Formula  Space group  lab value  Functional  Volume per atom [Å^3/atom]
MgAl₂B₆  P6/mmm  -  r2SCAN meta-GGA  8.7
Y₂Ru₂CP₂  C2/m  -  r2SCAN meta-GGA  16.5
Ca₃Ga₂Ge₂  C2/m  -  r2SCAN meta-GGA  24.1
PbO₂ (lead(IV) oxide)  I4/m  PbO2 (P42/mnm): volume = 13.88 Å³/atom (diffraction)  r2SCAN meta-GGA  17.7